Computed values

compound; symmetry; system; expt.; method; remark; result
Ba₂BiNbO₆; R3̄; -; Ba2BiNbO6 (double perovskite, R-3): smallest direct gap 3.24 eV (film, UV-vis transmission and reflection); r²SCANh; -; "computed minimum direct band gap 3.11 eV; mass density 7.13 g/cm^3"
AgZnInSe3; Cc; -; -; r²SCAN+rVV10; -; formation energy -0.59 eV atom⁻¹
potassium fluoroberyllate; Pnma; -; -; r²SCAN with the gap of HSE06, with independent particles; -; maximum refractive index over all polarization directions at a wavelength of 1310 nm 1.39
rubidium chromate(210) slab; Pnma; no spin; -; DFT (r2SCAN); -; surface formation energy 0.30 J m⁻²
KLiSn; I4/mmm; -; -; DFT (r2SCAN); -; K0 16 GPa
4H-barium manganite; -; -; BaMnO3 (R-3m): volume 12.93 Å³/atom (diffraction); r²SCAN+U; -; mean atomic volume 12.7 Å^3/atom
AgZn₂InTe₄; I4̄2m; -; -; hybrid DFT (HSE06); -; smallest HSE06 direct gap between the first and second conduction bands near the band edge (up to 5 eV) 1.31 eV
CdMnSn₂O₆; R3; -; -; HSE06, on the structure from r²SCAN, of the electrons alone, at long wavelengths; -; "index of refraction 2.006; birefringence δ 0.068"
Rb₂MgSnTe₄; I4̄2m; -; -; hybrid DFT (HSE06); -; computed energy gap 1.76 eV
LaMoO₃; Pnma; -; -; r²SCAN+U; without scattering by spins; "r2SCAN+U phonon thermal conductivity in the a direction at 300 K from Boltzmann transport theory 5.28 W m-1 K-1; lattice thermal conductivity along the b axis at 300 K (BTE, r2SCAN+U) 5.01 W m-1 K-1; lattice thermal conductivity along the c axis at 300 K (BTE, r2SCAN+U) 5.41 W m-1 K-1; largest eigenvalue of κ_lat (r2SCAN+U, phonon BTE, T = 300 K) 5.41 W m-1 K-1; average lattice thermal conductivity of the isotopically pure crystal at 300 K (BTE, r2SCAN+U) 5.28 W m-1 K-1"
yttrium oxyselenide; P3̄m1; -; -; DFT (r2SCAN); -; "mass density 5.54 g/cm^3; E_hull (compound itself excluded from the hull) -86 meV per atom; cohesive energy per atom 6.70 eV atom⁻¹"
Y₅Ge₂Bi₂; Cmce; -; -; r²SCAN+rVV10; -; K0 65 GPa
Gd₃InO₆; R3̄; temperature: 300; -; Boltzmann equation in PET-OMat, on a structure that the potential relaxed and DFT didn't; -; "mode-averaged relative phonon linewidth ⟨Γ/ω⟩ (MLFF + BTE, 300 K) 2.15 %; wave-like tunneling fraction of κL at 300 K from the Boltzmann transport equation with a machine learning potential 6.23 %; proportion of heat-carrying phonon scattering due to 4-phonon interactions at 300 K (Peierls-Boltzmann equation, machine-learning force field) 3.3 %; Λ at κ_cum/κL = 0.5 (MLP-based phonon BTE, 300 K) 81.8 nm"
Y₆Cu₁₁O₂₄; P1̄; -; -; r²SCAN+U; -; K0 155 GPa
Al4B6O15; R3; (3-1-21) surface; -; DFT (r2SCAN); -; surface formation energy 1.05 J m⁻²
Na3Cu2FeO6; C2/m; -; -; r²SCAN+U; -; mean atomic volume 10.8 Å^3/atom
YPd₅Hg₂; I4/mmm; -; -; DFT (r2SCAN); -; K0 131 GPa
B-Nb2O5; C2/c; gap: own, wavelength: 589, thickness: 500; -; r²SCAN with independent particles and r²SCANh's gap, at 589 nm; -; "refractive index at 589 nm (for photon energies below the direct gap) 2.41; optical birefringence at λ = 589 nm (provided ħω is below the direct bandgap) 0.219"
TiMo₃N₄; Pm3̄m; -; -; DFT (r2SCAN); -; mean absorption cross section per unit volume of a small sphere in water at wavelengths from 400 to 700 nm 19.4 μm² per μm³
CdZnTeS(112̄0) slab; R3m; -; -; DFT (r2SCAN); -; surface formation energy 0.04 J m⁻²
Mg₄HgS₅; R3m; -; -; hybrid DFT (HSE06); -; computed minimum direct band gap 2.31 eV
α-zinc molybdate; -; -; -; DFT (r2SCAN); -; computed Kane energy EP of the lowest direct interband transition 0.06 eV
Ba₂CdAs₂; Cmc2₁; -; -; DFT (r2SCAN); -; magnetic moment 0.00 μB per atom
Mg2HgTe3; Imm2; -; -; an optimally tuned hybrid (PBE-based); -; "tuned percentage of short-range HF exchange 32.6 %; mean-square spread of the Wannier orbital chosen for optimal tuning 8.39 Å²"
Cu2MgSnTe4; I-42m; -; -; AMSET without the carriers' screening of phonons (r²SCAN's bands fitted to HSE06's, with spin-orbit coupling); -; "relative contribution of polar optical phonons to electron scattering in the pure crystal at 300 K 89 %; n-type power factor anisotropy at 300 K (AMSET, best-axis peak over worst-axis value at the same doping) 1.4; maximum n-type power factor along the best axis at 300 K (AMSET) 19.8 μW/(cm K²); n-type electrical conductivity from AMSET at a carrier density of 10¹⁹ cm⁻³ and T = 300 K 444 S/cm; electron drift mobility μ computed using AMSET at a carrier density of 10¹⁹ cm⁻³ and 300 K 277 cm² V⁻¹ s⁻¹"
BaCu₂GeS₄; P3₁21; temperature: 600, bands: hse06, doping: 19; -; Boltzmann transport at a constant relaxation time (r²SCAN's bands fitted to HSE06's, with spin-orbit coupling); -; "thermoelectric power from the band structure alone for 10¹⁹ holes/cm³ at 600 K 417 μV/K; hole inertial (conductivity) effective mass at 600 K for p = 10¹⁹ cm⁻³ 1.49 m0; Nv*K* (p-type, 10¹⁹ cm⁻³, 600 K) 0.8; p-type power factor maximised over carrier concentration at 600 K for a 10 fs scattering time 10.1 μW/(cm K²); p-type PF_max (best axis, 600 K, τ = 10 fs) 12.5 μW/(cm K²); thermoelectric power factor (PF) anisotropy ratio, best/worst axis, with hole doping optimised for the best axis (T = 600 K) 1.7"
Ba3Sc(CO3)F7; Cmcm; -; volume 15.43 Å³/atom (diffraction); HSE06+D3; -; mean atomic volume 15.1 Å^3/atom
AgScSe₂; P3m1; -; -; DFT (r2SCAN); -; computed minimum direct band gap 1.80 eV
stannite copper magnesium tin sulfide; -; -; -; r²SCAN+rVV10; -; formation energy -0.73 eV atom⁻¹
Sr2SbCl; R-3m; -; -; hybrid DFT (HSE06); -; computed minimum direct band gap 1.58 eV
YRh2Si; P63/mmc; -; -; DFT-PBEsol; -; K0 174 GPa
Th₂Ir₆B; Fm3̄m; -; -; Eliashberg theory (on r²SCAN's linear response, with PBEsol's spin-orbit correction); -; "λ⟨ω²⟩ 126 meV²; r2SCAN logarithmically averaged phonon energy ħω_log, with the spin-orbit coupling correction if any 13.3 meV"